Pb2SSe [P4/nmm] was studied in PBEsol, where its lattice constant a equals 4.244 Å, its lattice constant c equals 12.03 Å, its density equals 8.051 g/cm³, its mean distance to the nearest neighbour equals 2.956 Å and its mean distance from S to its 6 nearest neighbours equals 2.984 Å.

Within r2SCAN, tetragonal strontium disilicide is found to have a lattice constant a of 4.447 Å, a lattice constant c of 13.82 Å, a density of 3.495 g/cm³, a mean distance to the nearest neighbour of 2.610 Å and a mean distance from Si to its 3 nearest neighbours of 2.437 Å. In the lab, SrSi2 (I41/amd) shows a = 4.438, c = 13.83 Å (α-ThSi2 type, high-pressure high-temperature synthesised form, X-ray diffraction) and a density of 3.51 g/cm³ (α-ThSi2 type, high-pressure high-temperature synthesised form, X-ray diffraction).

Within PBE+D3(BJ), a sheet of GeSe2 (two layers, turned 180°, Se over Se) is found to have a lattice constant a of 3.576 Å, a mean distance to the nearest neighbour of 2.566 Å, a height between the outermost atoms of 9.784 Å and a spacing of the two layers' centres of 6.737 Å.

A two-dimensional crystal of BiSbTe3 (parallel-stacked bilayer, Te on top of Te) was studied in PBE+D3(BJ), where its lattice constant a equals 4.287 Å, its mean distance to the nearest neighbour equals 3.051 Å, its height between the outermost atoms equals 18.73 Å and its spacing of the two layers' centres equals 11.23 Å.

A two-dimensional crystal of cobalt chloride was studied in rev-vdW-DF2, where its lattice constant a equals 3.475 Å, its mean distance to the nearest neighbour equals 2.416 Å and its height between the outermost atoms equals 2.692 Å.

sinoite (disilicon dinitride oxide) was studied in LDA, where its lattice constant a equals 8.896 Å, its lattice constant b equals 5.494 Å, its lattice constant c equals 4.846 Å, its density equals 2.810 g/cm³, its mean distance to the nearest neighbour equals 1.667 Å and its mean distance from Si to its 4 nearest neighbours equals 1.700 Å. When it is measured, a = 8.871, b = 5.491, c = 4.85 Å (diffraction, on the paper's own axes) and the density is 2.81 g/cm³ (orthorhombic, theoretical density).

Within PBE+D3(BJ), a two-dimensional crystal of Pt2STe (parallel bilayer, S-on-Pt stacking) is found to have a lattice constant a of 3.743 Å, a mean distance to the nearest neighbour of 2.466 Å, a height between the outermost atoms of 10.80 Å and a spacing of the two layers' centres of 6.845 Å.

Within PBEsol, cubic NiTa2 [Fm-3m] is found to have a lattice constant a of 5.880 Å, a density of 13.74 g/cm³, a mean distance to the nearest neighbour of 2.546 Å and a mean distance from Ni to its 8 nearest neighbours of 2.546 Å.